Calculated properties

DFT-PBEsol gives a two-dimensional (2D) nanosheet of VS2 (uniaxial strain ε_yy = -3%, y in-plane and ⊥ shortest lattice vector) a mean distance to the closest neighbouring atom of 2.312 Å, a thickness between the outermost atoms of 2.984 Å, a shortest S–neighbor distance in the first coordination shell of 2.312 Å, a d_max from S to its first coordination shell of 2.333 Å and an in-plane transverse strain of 0.911 %.

DFT-PBEsol predicts that FeAl2O4 spinel ((001) biaxial strain, ε = +2.25%) has a largest local spin magnetic moment μ_spin of 3.465 μB and a ⟨σ_∥⟩ (tension positive) of 4.974 GPa.

SevenNet-0 (machine-learned potential) gives Ti3Ta3C4Si2 [P3m1] a V/N of 12.6 Å3/atom.

EAM (force field) gives AlAg [C2/m, No. 12] ((100) biaxial strain, ε = -1%) a strain energy of 1.773 meV per atom and a ⟨σ_∥⟩ (tension positive) of -1.776 GPa.

revPBE+D3(BJ) predicts that ZnGeN2 [P3m1] (on the lattice of ZnSiN2) has a G_H of 58.49 GPa, a Hill Young's modulus E_H of 162.9 GPa, a C11 of 349.6 GPa, a C12 of 204.9 GPa, a C13 of 174.8 GPa and a C33 of 490.4 GPa.

MACE-MPA-0 (machine-learned potential) gives TiSiO4 [P2] (-1.5% biaxial strain in the (100) plane) a strain energy of 1.160 meV per atom and a ⟨σ_∥⟩ (tension positive) of -0.788 GPa.

HSE06@PBE gives Ga2AlN3 [I-4m2, No. 119] a calculated band-gap energy of 3.77 eV. Experimentally, Ga2AlN3 (alloy, P63mc) has a band gap of 4.09 eV (film, photoluminescence peak).

DFT-PBEsol predicts that Sn3SSe2 [Immm, No. 71] (lattice parameters set to Ge3SSe2 values) has a mean distance to the closest neighbouring atom of 2.714 Å and an average distance from the Sn site to its 6 nearest neighbors of 2.745 Å.